V2CN in P4/mmm by LDA → density of states within about 0.4 eV of the Fermi level 0.672 states/eV per atom
Mo2SeS3 in Cm by PBE+D3(BJ) → theoretical band gap 0.7 eV; vs measured: Mo2SeS3 (alloy, P63/mmc): optical gap 1.79 eV (1 layer, photoluminescence)
LaH2F in P6/mmm, (11-20) surface, 4.1 Å film by PBE → electron affinity 1.5 eV
wurtzite AlN, (10-10) surface, 16.3 Å film by PBE → mean distance to the nearest neighbour 1.866 Å, distance between the film's outermost nuclei 14.35 Å, shortest distance between two atoms 1.775 Å
L10 NiZn in P4/mmm, (110) surface, 9.6 Å film by vdW-DF2 → work function 4.3 eV
Sn2GeSi in C2/m, (110) surface, 6.1 Å film, hydrogen-capped by PBE → theoretical smallest direct gap 1.655 eV
alpha-ZrSi, neutral Si monovacancy, 32-atom cell by LAK → density of states within about 0.4 eV of the Fermi level 0.416 states/eV per atom
TiMo in Pm-3m, Hf at the Ti position, 1 in 16 by PBEsol → substitution energy 0.3 eV